Computed values

Crystal & Symmetry & Case & Method & Remark & Average volume per atom [A^3/atom] & lab value \\
\hline
ordered Hf1.5Zr1.5N2 & Cm & +2% uniaxial strain parallel to [001] & PET-OMat-S (machine-learned potential) & - & 14.4 & - \\
BCl2KO3Zn2 & R32 & (0001) plane strained biaxially by -1.6% & DFT (PBEsol) & - & 20.1 & - \\
Hf3GeO8 & P2/m & at 3 GPa & WC & - & 11.6 & - \\
Zn5S4Se & I-4m2 & - & r2SCAN meta-GGA & - & 20.2 & - \\
TiMoC & P3m1 & - & DFT (PBEsol) & - & 12.3 & - \\
Mo3S8Sn & Imm2 & - & GFN1-xTB (tight binding) & doubtful: it relaxed to a cell whose proportions differ from the given one's by over 8% & 18.1 & - \\
barium zirconium silicate (BaZrSi3O9) & P-6c2 & (0001) plane strained biaxially by -4.5% & PET-MAD-S 1.6+D3(BJ) (machine-learned potential) & - & 13.5 & - \\
Al3Cu3Ni2 & C2/m & (010) plane strained biaxially by -1.5% & DFT-LDA & - & 11.5 & - \\
Mo2S6W & P3m1 & -2% uniaxial strain parallel to [11-20] & PET-OMAD-S+D3(BJ) (machine-learned potential) & - & 16.1 & - \\
magnesium manganite (MgMn2O4) & Fddd & - & DFT (PBE) & - & 11.2 & MgMn2O4 (I41/amd): volume = 10.88 Å³/atom (diffraction) \\
N5Sc3Y2 & C2/m & - & DFT (PBE) & - & 12.8 & - \\
AsBGaSb & R3m & - & PET-OMat-S (machine-learned potential) & - & 20.5 & - \\